{"compound": "lautite (CuAsS)", "space_group": "Pnma", "system": "(001)-plane biaxial strain: +1%", "method": "PET-OMAD-S (machine-learned potential)", "V/N [A^3/atom]": 19.0, "lab value": "unstrained CuAsS (Pnma): volume 19.37 Å³/atom (diffraction)"}
{"compound": "NiCuAl2", "space_group": "P4mm", "method": "MACE-MPA-0 (machine-learned potential)", "V/N [A^3/atom]": 13.0}
{"compound": "MnFe2", "space_group": "C2/m", "system": "-0.75% biaxial strain in the (001) plane", "method": "PBEsol", "V/N [A^3/atom]": 10.2}
{"compound": "TaP2SbO10", "space_group": "P4mm", "method": "PBEsol", "V/N [A^3/atom]": 15.2}
{"compound": "PbGeSSe", "space_group": "Pm", "method": "LDA", "V/N [A^3/atom]": 24.3}
{"compound": "Cd4MnS5", "space_group": "R3m", "system": "(0001)-plane biaxial strain: -2%", "method": "LDA", "V/N [A^3/atom]": 22.7}
{"compound": "Mg3SbBi", "space_group": "P3m1", "method": "PBEsol", "V/N [A^3/atom]": 26.6}
{"compound": "MgCdZn2S4", "space_group": "P3m1", "system": "(0001)-plane biaxial strain: -0.5%", "method": "MACE-MPA-0 (machine-learned potential)", "V/N [A^3/atom]": 22.3}
{"compound": "WMoAgAl5", "space_group": "P4/mmm", "method": "LDA", "V/N [A^3/atom]": 14.9}
{"compound": "Li4InVO6", "space_group": "Cm", "method": "PBEsol", "V/N [A^3/atom]": 11.5}
{"compound": "rhombohedral KNbO3", "method": "PBE", "V/N [A^3/atom]": 13.3, "lab value": "KNbO3 (P4mm): volume 12.98 Å³/atom (diffraction)"}
{"compound": "SnPbS2", "space_group": "Imma", "method": "PBE", "V/N [A^3/atom]": 26.6}
{"compound": "millerite (NiS)", "method": "PET-MAD-S 1.6 (machine-learned potential)", "V/N [A^3/atom]": 13.7, "lab value": "volume 13.96 Å³/atom (diffraction)"}
{"compound": "Na2SbNO6", "space_group": "R32", "method": "PET-OMat-S+D3(BJ) (machine-learned potential)", "V/N [A^3/atom]": 14.5}
{"compound": "Sn3C2Ge", "space_group": "P6_3mc", "system": "(0001)-plane biaxial strain: -1.5%", "method": "revTPSS", "V/N [A^3/atom]": 19.5}
{"compound": "CsCl-type TlI", "space_group": "Pm-3m", "method": "PBE+SOC", "V/N [A^3/atom]": 39.0, "lab value": "volume 36.99 Å³/atom (diffraction)"}